DFT results

Within r²SCAN, triclinic ordered CaAs0.25P2.75 (P1, no. 1) (under biaxial strain of +1% in the (100) plane) is found to have an E(ε) − E(0) of 1.001 meV/atom and a mean in-plane stress (negative in compression) of 0.717 GPa.

Within HSE, triclinic Al1 Ga1 O3 S1 Zn1 (P1, no. 1) is found to have a calculated E_gap of 3.75 eV.

Within HSE, tetragonal ordered CsCaAs0.5P0.5 (P4mm, no. 99) is found to have a calculated smallest valence-to-conduction band gap at the same k-point of 2.498 eV.

trigonal ordered Ga0.625In0.375N (P3m1, no. 156) was studied in r²SCAN, where its lowest q = 0 optical phonon frequency ν_opt (minus sign if imaginary) equals 43.15 cm⁻¹.

Ti4C (I41/amd) was studied in DFT-LDA (remark: doubtful: it includes the strain energy of another functional's geometry), where its E_form equals -0.29 eV per atom.

In the lab, unstrained As2Te3 (C2/m) shows a volume of 28.35 Å³/atom (300 K, diffraction). Within PET-OMAD-S+D3(BJ) (machine-learned potential), rhombohedral arsenic telluride (under biaxial strain of -1.6% in the (0001) plane) is found to have an average volume per atom of 25.2 Å³ per atom.

Within MS-PBEl, monoclinic Au1 Zr2 (C2/m, no. 12) is found to have a density of electronic states g(E) within roughly 0.4 eV on either side of the Fermi level of 0.645 states/eV per atom.

tetragonal Ga1 Mo1 Sb1 (I4mm, no. 107) was studied in HSE (remark: doubtful: it includes the strain energy of another functional's geometry), where its E_form equals -0.10 eV per atom.

rhombohedral S3 Se2 Te1 Ti3 (R3, no. 146) was studied in r2SCAN+D3(BJ), where its average volume per atom equals 21.5 Å³ per atom.

Within DFT-LDA, orthorhombic Ga1 Y1 (Cmcm, no. 63) is found to have a density of electronic states g(E) within roughly 0.2 eV on either side of the Fermi level of 0.865 states/eV per atom and a mean Fermi velocity ⟨v_F⟩ of 2.737 10⁵ m/s.

In the lab, RbAuF4 (I4/mcm) shows a volume of 18.86 Å³/atom (diffraction). Within BEEF-vdW, RbAuF4 (Immm) is found to have an average volume per atom of 19.4 Å³ per atom.

Within r2SCAN+D3(BJ), orthorhombic Au1 Cs1 F4 Rb2 (Imm2, no. 44) is found to have an average electron effective mass of 0.82 m_0.

Within HSE, HgTl2PbBr4 (C2/m) (-0.75% biaxial strain in the (010) plane) is found to have a calculated E_gap of 2.42 eV.

orthorhombic Cu5 Ga1 (Cmmm, no. 65) was studied in SevenNet-0 (machine-learned potential), where its G_VRH equals 24.19 GPa, its modulus of elasticity (Hill average) equals 68.05 GPa, its Poisson's ratio ν_H in the Hill approximation equals 0.407, its v_L (polycrystal) equals 4.206 km/s, its speed of sound (shear waves, polycrystal) equals 1.668 km/s and its Debye temperature Θ_D from the average sound velocity equals 243.5 K.

tetragonal Cu4 Te4 Ti1 (I-42m, no. 121) was studied in HSE, where its average volume per atom equals 24.3 Å³ per atom.

Within GGA-PBEsol, orthorhombic Ag1 Ge1 Li1 O3 (P212121, no. 19) is found to have a speed of sound (shear waves, polycrystal) of 2.187 km/s and a Debye temperature Θ_D from the average sound velocity of 316.1 K.

Within GGA-PBEsol, BiSb3O8 (C2) (+3% biaxial strain in the (001) plane, other dimensions held) (remark: without LO-TO splitting) is found to have a highest optical phonon frequency at Γ of 710 cm⁻¹.

trigonal Hg4 S3 Se3 Zn2 (P3m1, no. 156) (under biaxial strain of -0.75% in the (0001) plane) was studied in PET-OMAD-S (machine-learned potential), where its average volume per atom equals 24.6 Å³ per atom.

orthorhombic zirconium germanate (Cmmm, no. 65) (under biaxial strain of +1.6% in the (010) plane) was studied in DFT-LDA, where its E(ε) − E(0) equals 11.37 meV/atom and its mean in-plane stress (negative in compression) equals 10.01 GPa.

Within CHGNet 0.3.0 (machine-learned potential), rhombohedral Ba1 K2 Mo1 O8 W1 (R3m, no. 160) (remark: doubtful: the cell and its end members may not have kept one structure) is found to have an E_mix (ref. K2BaMo2O8 and K2BaW2O8, both R-3m) of -0.863 meV/atom.

Li2BaP2 (I4/mmm) was studied in GGA-PBEsol, where its average volume per atom equals 19.2 Å³ per atom.

orthorhombic Sc2 Se4 Ti1 (Cmmm, no. 65) was studied in GGA-PBEsol (remark: without LO-TO splitting), where its highest optical phonon frequency at Γ equals 283 cm⁻¹.

trigonal As4 Ca1 Mg5 (P-3m1, no. 164) was studied in HSE12, where its calculated smallest valence-to-conduction band gap at the same k-point equals 2.234 eV, its hole effective mass (harmonic mean over directions) equals 0.251 m_0, its G_VRH equals 31.01 GPa, its modulus of elasticity (Hill average) equals 78.68 GPa, its elastic stiffness c11 equals 107.3 GPa and its elastic stiffness c12 equals 45.65 GPa.

Within PET-OMAD-S (machine-learned potential), tetragonal ordered HgS0.5Se0.5 (I-42d, no. 122) is found to have a lowest q = 0 optical phonon frequency ν_opt (minus sign if imaginary) of 15.30 cm⁻¹.